NbFeZn2 (P4/mmm, tetragonal) by PET-OMat-S (machine-learned potential) → volume 15 Å³/atom
CdZnSSe (P3m1), +1.5% biaxial strain in the (11-20) plane by MACE-MPA-0 (machine-learned potential) → volume 25 Å³/atom
WSnS2Te2 (P-6m2) by rev-vdW-DF2 → volume 24 Å³/atom
Re2MnO6 (P4_2/mnm, tetragonal) by PBE+U → volume 12 Å³/atom
InNbO4 (Pban, orthorhombic) by PBEsol → volume 12 Å³/atom; vs experimental value: InNbO4 (P2/c): volume 11.96 Å³/atom (diffraction)
orthorhombic PtSi (Pnma), -3.6% biaxial strain in the (001) plane by PET-OMat-S (machine-learned potential) → volume 15 Å³/atom; vs experimental value: unstrained PtSi (Pnma): volume 14.95 Å³/atom (diffraction)
BaTe3 (P-42_1m, tetragonal), uniaxial [100] strain of +2.4% by PET-OMat-S (machine-learned potential) → volume 36 Å³/atom
Mo2IrCu (Pmm2, orthorhombic), 8 GPa by PBEsol → volume 14 Å³/atom